1T-platinum disulfide (P-3m1), under biaxial strain of +3% in the (10-10) plane
functional: rVV10
remark: without LO-TO splitting
top optical phonon: 312 cm⁻¹
lab value: PtS2 (P-3m1): highest zone-centre phonon 343 cm⁻¹ (film, Raman)

Ta5Mo (C2/m)
functional: PET-OMat-S (machine-learned potential)
remark: without LO-TO splitting
top optical phonon: 190 cm⁻¹

SrTeF6 (C2/m)
functional: HSE06
remark: without LO-TO splitting
top optical phonon: 569 cm⁻¹

BeZn4S5 (I-4m2)
functional: r²SCAN
remark: without LO-TO splitting
top optical phonon: 563 cm⁻¹

Ge2TiF8 (C2/m)
functional: LDA
remark: doubtful: it relaxed to a cell whose proportions differ from the given one's by over 8%; without LO-TO splitting
top optical phonon: 616 cm⁻¹

AuCuIn4 (P4/mmm), under biaxial strain of +1% in the (110) plane
functional: PBEsol
remark: without LO-TO splitting
top optical phonon: 165 cm⁻¹

FeNbF6 (Fm-3m), +0.5% biaxial strain in the (001) plane
functional: PBEsol
remark: without LO-TO splitting
top optical phonon: 549 cm⁻¹

Cu2Al7 (P-31m)
functional: EAM (force field)
remark: without LO-TO splitting
top optical phonon: 283 cm⁻¹

MgLu2Al7 (P-4m2)
functional: PBEsol
remark: without LO-TO splitting
top optical phonon: 434 cm⁻¹

Ba2PtAgN (P4/mmm)
functional: SevenNet-0 (machine-learned potential)
remark: without LO-TO splitting
top optical phonon: 1145 cm⁻¹

Co2Ir (P-6m2)
functional: PBEsol
remark: not the ground state; without LO-TO splitting
top optical phonon: 286 cm⁻¹

MgCd6Se5Te2 (R3m)
functional: MACE-MPA-0 (machine-learned potential)
remark: without LO-TO splitting
top optical phonon: 286 cm⁻¹

kotulskite (palladium monotelluride) (P63/mmc), under biaxial strain of +2.4% in the (10-10) plane
functional: r²SCAN
remark: without LO-TO splitting
top optical phonon: 149 cm⁻¹

LaPdGaN (P4/nmm)
functional: PET-OMAD-S (machine-learned potential)
remark: without LO-TO splitting
top optical phonon: 595 cm⁻¹

RbLi2AsBr6 (R-3), on the lattice of RbLi2SbBr6
functional: r²SCAN
remark: without LO-TO splitting
top optical phonon: 269 cm⁻¹

SrSbNO2 (Ima2)
functional: PBEsol
remark: without LO-TO splitting
top optical phonon: 843 cm⁻¹

cupric oxide (P42/mmc)
functional: BLYP
remark: without LO-TO splitting
top optical phonon: 507 cm⁻¹
lab value: CuO (monoclinic tenorite, C2/c): highest zone-centre phonon 633.5 cm⁻¹ (powder, in situ Raman)

MgAu2ZnAl (P3m1)
functional: PET-MAD-S 1.6 (machine-learned potential)
remark: without LO-TO splitting
top optical phonon: 312 cm⁻¹

ordered K2Si0.5Ge0.5As2 (I222)
functional: PBEsol
remark: without LO-TO splitting
top optical phonon: 375 cm⁻¹

lutetium arsenate (P4/nbm)
functional: PBEsol
remark: without LO-TO splitting
top optical phonon: 788 cm⁻¹
lab value: LuAsO4 (I41/amd): highest zone-centre phonon 905 cm⁻¹ (polarised Raman)

KPN2 (Fd-3m)
functional: r²SCAN
remark: without LO-TO splitting
top optical phonon: 1342 cm⁻¹

rock-salt barium telluride (Fm-3m), (110) in-plane biaxial strain of +3%, no out-of-plane cell relaxation
functional: PET-OMat-S (machine-learned potential)
remark: without LO-TO splitting
top optical phonon: 79 cm⁻¹

NaGdSe2 (R-3m), under biaxial strain of -2.4% in the (0001) plane
functional: PBEsol0
remark: without LO-TO splitting
top optical phonon: 199 cm⁻¹

Cd2SSe (I41/amd)
functional: PBEsol
remark: without LO-TO splitting
top optical phonon: 240 cm⁻¹

BaSrPCl (R3m)
functional: PET-MAD-S 1.6 (machine-learned potential)
remark: without LO-TO splitting
top optical phonon: 236 cm⁻¹

Co2Sn3 (P-3m1), fixed Co2In3 cell
functional: HSE06
remark: without LO-TO splitting
top optical phonon: 135 cm⁻¹

Fe2Al3 (P-3m1), fixed Fe2Ga3 cell
functional: PET-OMat-S (machine-learned potential)
remark: without LO-TO splitting
top optical phonon: 376 cm⁻¹

CrMoPd8 (P4/m), fixed CrMoNi8 cell
functional: PBEsol
remark: without LO-TO splitting
top optical phonon: 402 cm⁻¹

BaPb2N2 (P-3m1), on the lattice of BaCd2N2
functional: HSE06
remark: without LO-TO splitting
top optical phonon: 465 cm⁻¹

Cr3N2 (R-3m), -0.8% uniaxial strain along [1-100]
functional: MACE-MPA-0 (machine-learned potential)
remark: without LO-TO splitting
top optical phonon: 463 cm⁻¹

PbMg4Se5 (Imm2)
functional: PBEsol
remark: without LO-TO splitting
top optical phonon: 303 cm⁻¹

In (R-3m)
functional: HSE06
remark: without LO-TO splitting
top optical phonon: 185 cm⁻¹